Calculated properties

## PbTlSe2 (I-42m)
DFT-r2SCAN results
mean atomic volume: 28 Å^3/atom

## Te7O12F4 (C2)
r²SCAN+rVV10 results
mean atomic volume: 15 Å^3/atom

## LiTaB2O6 (R-3)
DFT-HSE06 results
mean atomic volume: 10 Å^3/atom

## silver metaphosphate (P21/c)
DFT-r2SCAN results
mean atomic volume: 15 Å^3/atom
experiment: volume = 13.11 Å³/atom (diffraction)

## barium azide (C2/m)
DFT-r2SCAN results
mean atomic volume: 18 Å^3/atom

## IrMgH3 (P-3m1)
DFT-r2SCAN results
mean atomic volume: 10 Å^3/atom

## Ni3Sn (P63/mmc)
DFT-r2SCAN results
mean atomic volume: 13 Å^3/atom
experiment: volume = 12.89 Å³/atom (diffraction)

## CuLa2Sb2 (P-4m2)
r²SCAN+rVV10 results
mean atomic volume: 29 Å^3/atom

## Sn2SrP2 (P-3m1)
DFT-HSE06 results
mean atomic volume: 28 Å^3/atom

## IrNa4Ge (I422)
DFT-r2SCAN results
mean atomic volume: 23 Å^3/atom

## MgSrGe (Pnma)
r²SCAN+rVV10 results
mean atomic volume: 25 Å^3/atom

## CdBa3 (P4/mmm)
DFT-r2SCAN results
mean atomic volume: 52 Å^3/atom